DFT results

- ordered In0.2Ga0.4Al0.4N (R3m, rhombohedral): PBEsol second-order elastic constant C13 88.21 GPa, second-order elastic constant C33 386.1 GPa, second-order elastic constant C44 75.75 GPa, polycrystalline Poisson's ratio ν (Hill average) 0.280, Vickers hardness HV from an empirical formula 13.87 GPa, isotropic aggregate VP 7.513 km s⁻¹
- TiSn3C4 (R3m, rhombohedral): revTPSS (remark: doubtful: it includes the strain energy of another functional's geometry) ΔHf 0.49 eV per atom
- ordered Cd0.6Hg0.4S0.2Te0.8 (Imm2, orthorhombic): r²SCAN (remark: doubtful: the gap is so narrow that the bands may be inverted) harmonic mean of the directional hole effective masses 0.089 m_0
- Pt8NiAg (P2/m): r²SCAN DOS within ~0.4 eV of EF 1.062 states/eV per atom, spin polarisation of the electronic states near the Fermi level -6.17 %, largest local spin magnetic moment μ_spin 1.134 μ_B
- Li6Ag2B (Fm-3m, cubic): BEEF-vdW calculated band gap 0.00 eV
- Al2B4N3P3 (C222, orthorhombic), ε_[100] = -1.5%, uniaxial: PET-OMat-S (machine-learned potential) average κL at 300 K 27.01 W m⁻¹ K⁻¹, average κL at 300 K (isotopically pure) 27.29 W m⁻¹ K⁻¹
- GePb2Si2C4Sn (P1), +1% uniaxial strain along [001]: DD-PBE0 calculated band gap 0.89 eV
- Pb2CdSn2S5 (R-3m, rhombohedral), +0.75% equibiaxial strain in (0001): r2SCAN+rVV10 calculated lowest direct band-gap energy E_dir 0.391 eV
- fcc Pt, ε_[001] = +3%, uniaxial: PET-OMat-S (machine-learned potential) cell volume per atom 15.7 A^3/atom [lab value: unstrained Pt (Fm-3m): volume 15.08 Å³/atom (diffraction)]
- CuHg2AlSe4 (I-42m, tetragonal): PBEsol+D3(BJ) ΔHf -0.32 eV per atom
- MgTiZn2 (Fm-3m, cubic): PBEsol (remark: without LO-TO splitting) highest-frequency Γ mode without LO–TO splitting 275 cm⁻¹
- AuZn4 (Immm, orthorhombic), lattice fixed to that of AuAg4: HISS DOS within ~0.2 eV of EF 0.288 states/eV per atom
- TaZnNi (P6_3/mmc, hexagonal): HISS (remark: without LO-TO splitting) highest-frequency Γ mode without LO–TO splitting 242 cm⁻¹
- ordered YIn0.5Al0.5 (Amm2, orthorhombic), lattice fixed to that of Y2InSn: HSE06 (remark: doubtful) average Fermi velocity 3.120 10⁵ m/s
- Sb2S2Se (R-3m, rhombohedral): HSE06+D3 cell volume per atom 25.4 A^3/atom
- ordered In0.5Ga0.5P0.5Sb0.5 (Pm, monoclinic): r²SCAN cell volume per atom 27.1 A^3/atom